Calculated properties

ZrCuSiAs(100) surface [#129] (film 7.3 angstroms in thickness) was studied in DFT-PBE, where its electron work function equals 4.60 eV. Ca₃BN₃(110) surface [#123] (film 7.6 angstroms in thickness) was studied in DFT-PBE, where its average nearest-neighbor distance equals 1.892 Å, its geometric slab thickness excluding atomic radii equals 5.070 Å and its shortest nearest-neighbor distance equals 1.356 Å. Within DFT-PBE, AgNbO₃ [#148] is found to have an average volume per atom of 13.9 Å³ per atom. When AgNbO3 (Pbcm) is measured, the volume is 12.15 Å³/atom (292 K, diffraction). The (10-10) surface of TaNb2C3 [P-3m1] (8.2 Å film) was studied in DFT-PBE, where its surface energy γ equals 3.12 J/m2. Within DFT-PBEsol, TiCrH [#38] (remark: doubtful: it includes the strain energy of another functional's geometry) is found to have an enthalpy of formation of -0.11 eV/atom. ordered Si₀.₅Ge₀.₅ [#1] was studied in DFT (r2SCAN), where its ρ equals 4.315 g cm⁻³, its average nearest-neighbor distance equals 2.390 Å, its a-axis length equals 5.776 Å, its b-axis length equals 5.890 Å, its c equals 5.891 Å and its mean separation ⟨d⟩ between germanium and its 4 closest neighbors equals 2.443 Å. Cs₄SnGeI₁₂ [#166] was studied in PET-OMAD-S (machine-learned potential), where its elastic stiffness constant C44 equals 4.70 GPa, its maximum zone-centre vibrational frequency of the computational cell equals 175.0 cm-1, its Voigt-Reuss-Hill Poisson ratio ν_VRH equals 0.312, its polycrystalline longitudinal sound velocity equals 1.932 km/s, its S-wave velocity of the polycrystalline material equals 1.010 km/s and its θD from elastic constants equals 97.34 K. A neutral S vacancy in NbS2 [P63/mmc] (24-atom cell) was studied in DFT (LDA) (remark: doubtful), where its DOS near EF (about ±0.4 eV) equals 0.561 states/eV per atom. The (10-10) surface of δ-AuSn [P63/mmc] (7.5 Å film) was studied in DFT-PBEsol, where its average nearest-neighbor distance equals 2.778 Å, its geometric slab thickness excluding atomic radii equals 5.794 Å and its shortest nearest-neighbor distance equals 2.769 Å. CuAl₂O₄ spinel was studied in SevenNet-0 (machine-learned potential), where its average volume per atom equals 9.7 Å³ per atom. In experiments on it, the volume is 9.40 Å³/atom (diffraction). Sc2YInO6 [R3] was studied in PBE0, where its calculated energy gap equals 6.32 eV. Within HSEsol, Zn substituting for Ga (site 1 of 3) in Ga3AlO6 [R3] (1 in 12) is found to have a calculated max. energy gap near EF of 4.585 eV, a calculated gap between the highest occupied and lowest unoccupied levels of 0.000 eV, a total magnetization of the cell of 1 μ_B and a max. atomic spin moment ms of 0.114 μ_B. Measurements on Al0.5Ga1.5O3 (alloy, monoclinic beta, C2/m) find a band gap of 5.15 eV (film, XPS energy loss onset). Pb₅SnSe₆(010) surface [#12] (film 12.9 angstroms in thickness) was studied in DFT-PBEsol, where its average nearest-neighbor distance equals 2.851 Å, its geometric slab thickness excluding atomic radii equals 10.65 Å and its shortest nearest-neighbor distance equals 2.775 Å. The Zr_{Y} defect (6-fold site) in Y₄As₂S₃ [#187] (site fraction 1/12) was studied in DFT (LDA), where its substitutional energy equals 1.12 eV. TiTaRu₄Al₂ [#166] was studied in PET-OMAD-S (machine-learned potential), where its elastic stiffness constant C44 equals 116.6 GPa, its Voigt-Reuss-Hill Poisson ratio ν_VRH equals 0.278, its polycrystalline longitudinal sound velocity equals 6.024 km/s, its S-wave velocity of the polycrystalline material equals 3.342 km/s and its θD from elastic constants equals 460.0 K. Within DFT-PBEsol, α-MgSO₄ is found to have an enthalpy of formation of -2.05 eV/atom. In the lab, it shows a formation enthalpy of -1284.9 kJ/mol, or -2.2195 eV/atom (298 K). A thin film exposing the (112̄0) face of ScYN₂ (~8 Å thick, outermost Sc replaced by Ga) was studied in DFT-PBEsol, where its calculated direct band gap equals 1.375 eV. orthorhombic perovskite CaMnO₃(100) surface (film 5.3 angstroms in thickness) was studied in DFT-PBEsol (remark: not the ground state), where its net magnetic moment μ equals 0.60 μ_B/atom. RhCu₂Ni [#25] was studied in PET-OMat-S (machine-learned potential), where its average volume per atom equals 12.3 Å³ per atom. The neutral Va_{Ge} defect in a sheet of GeSSe (supercell of 36 atoms at an in-plane biaxial strain of -1%, chemical potentials of the pure elements) was studied in DFT-PBEsol (remark: doubtful), where its defect formation enthalpy ΔHf equals 2.26 eV. ZnSO₄(100) surface [#82] (film 10.0 angstroms in thickness) was studied in HSE06@PBE, where its conduction band minimum below the vacuum level equals 3.56 eV. A 2D slab of Hf₂VS₃Te₃ [#8] (2-layer slab) was studied in DFT (LDA) (remark: doubtful: the average over energy may be far from the value at the Fermi level itself, and can even change the other way), where its DOS near EF (about ±0.2 eV) equals 0.710 states/eV per atom. Within DFT-PBEsol, Si₃C [#166] is found to have a DOS near EF (about ±0.4 eV) of 0.230 states/eV per atom. A 2D slab of Sb₂SSeTe [#160] (3-layer slab) was studied in r2SCAN+D3(BJ) (remark: doubtful), where its conduction band minimum below the vacuum level equals 4.45 eV. Within DFT-PBEsol, a 2D slab of TiSnSe₂S₂ (remark: doubtful: it includes the strain energy of another functional's geometry) is found to have a ΔE_mix vs. isostructural 2D TiSnS₄ and 2D TiSnSe₄ of 0.323 meV atom⁻¹. Within MACE-MPA-0 (machine-learned potential), InAlS₃ [#155] is found to have an enthalpy of formation of -0.73 eV/atom. WMoSe₂Te₂ [#156] was studied in rev-vdW-DF2, where its calculated max. energy gap near EF equals 0.693 eV and its calculated gap between the highest occupied and lowest unoccupied levels equals 0.693 eV. Within DFT (LDA), the Se_{Cl} defect in a sheet of CrOCl (with 25% selenium) is found to have a total magnetization of the cell of 11 μ_B and a max. atomic spin moment ms of 2.648 μ_B. Within DFT-PBE, Ti₃Co₂NiSi₃(110) surface [#38] (film 5.2 angstroms in thickness) is found to have a surface energy γ of 2.54 J/m2. 2H-GaAs(101̄0) surface (film 7.0 angstroms in thickness) was studied in PBE0@PBE, where its calculated energy gap equals 2.43 eV. Experimentally, bulk GaAs (F-43m) has a band gap of 1.42 eV (300 K). A sheet of TlI [Cmcm] (1 layer) was studied in DFT (LDA), where its ionization energy equals 5.47 eV. In experiments on TlI (Cmcm), the ionisation energy is 5.6 eV (p-type). The neutral As_{Bi} defect in BiInAsSb [#160] (vs. pure elements, 28 atoms/cell) was studied in DFT (r2SCAN), where its defect formation enthalpy ΔHf equals -0.21 eV.